InP (P42/mnm) by M06-2X => calculated lowest direct band-gap energy E_dir 3.854 eV [experiment: InP (cubic (-43m), F-43m): band gap 1.35 eV]
BTeF (P3m1) by DD-PBE0 => calculated lowest direct band-gap energy E_dir 3.558 eV
stannite-type Cu2ZnGeTe4 by hybrid DFT (HSE06) => calculated lowest direct band-gap energy E_dir 0.579 eV
trigonal ordered In0.5Al0.5Sb (#156) by GW (G0W0@PBEsol) => calculated lowest direct band-gap energy E_dir 0.917 eV
hexagonal CaO (#186) by DD-RSH-CAM => calculated lowest direct band-gap energy E_dir 6.283 eV [experiment: CaO (Fm-3m): smallest direct gap 7.08 eV (assigned to Γ though others put the least direct gap at X, at an unstated temperature)]
triclinic Bi3AsO4F4 (#1) by DD-RSH-CAM => calculated lowest direct band-gap energy E_dir 5.771 eV
orthorhombic Cd5Hg2S6Se (#44), uniaxial strain ε = +1% along [100] by hybrid DFT (HSE06) => calculated lowest direct band-gap energy E_dir 1.219 eV, elastic strain energy 0.417 meV per atom, σ_uniaxial (tensile > 0) 0.514 GPa
AlAs, [001], [110] shear strain component = +3.6% by DSH => calculated lowest direct band-gap energy E_dir 2.794 eV [experiment: unstrained AlAs (zincblende, F-43m): smallest direct gap 3.02 eV (300 K)]
tetragonal AgGaI4 (#82) by DFT (PBEsol) => calculated lowest direct band-gap energy E_dir 2.225 eV
trigonal HfSnS4 (#156), (0001) in-plane biaxial strain of +1.5%, no out-of-plane cell relaxation by evGW0@r2SCAN => calculated lowest direct band-gap energy E_dir 2.981 eV
rhombohedral F (#166), at a pressure of 1 GPa by HSE06+D3 (remark: doubtful: two programs disagree under rVV10) => calculated lowest direct band-gap energy E_dir 5.891 eV
cubic SrSc2Se4 (#227) by B1WC => calculated lowest direct band-gap energy E_dir 2.687 eV
Co2SbAsS2 (P21), +3% uniaxial strain along [001] by HISS => calculated lowest direct band-gap energy E_dir 2.123 eV, elastic strain energy 12.25 meV per atom, σ_uniaxial (tensile > 0) 8.272 GPa
rhombohedral CaCsSCl (#160) by hybrid DFT (HSE06) => calculated lowest direct band-gap energy E_dir 4.171 eV
ZnSc4As4S (R3m) by DFT (LDA) => calculated lowest direct band-gap energy E_dir 1.089 eV
C2ClNO (P-1), at 6 GPa by r2SCAN+D3(BJ)-ATM => calculated lowest direct band-gap energy E_dir 2.993 eV
orthorhombic SiTe (#36) by DFT (LDA) => calculated lowest direct band-gap energy E_dir 0.341 eV
rhombohedral ordered Ga0.5Al0.5N (#160), (10-10) in-plane biaxial strain of +2%, no out-of-plane cell relaxation by RS-DDH+SOC => calculated lowest direct band-gap energy E_dir 3.838 eV
orthorhombic CsZnI3 (#36), at a pressure of 1.5 GPa by r2SCAN+D3(BJ)-ATM => calculated lowest direct band-gap energy E_dir 3.487 eV
CuInSiS4 (I-4), +0.5% biaxial strain in the (001) plane by hybrid DFT (HSE06) => calculated lowest direct band-gap energy E_dir 2.821 eV
Cd4SSeTe2 (P-42m), +2.25% shear strain between [001] and [100] by DFT (LDA) => calculated lowest direct band-gap energy E_dir 0.189 eV
W4Se5Te3 (P3m1) by r2SCAN+rVV10 => calculated lowest direct band-gap energy E_dir 0.593 eV
trigonal MgCdHg4Te6 (#156), (0001) in-plane biaxial strain of +1.5% by MN15 => calculated lowest direct band-gap energy E_dir 1.048 eV
CdZnSe2 (P-4m2), +2% biaxial strain in the (001) plane by r2SCAN0 => calculated lowest direct band-gap energy E_dir 2.754 eV [experiment: unstrained CdZnSe2 (alloy, F-43m): band gap 2.1 eV (experimental value quoted from Adachi's 2009 compilation)]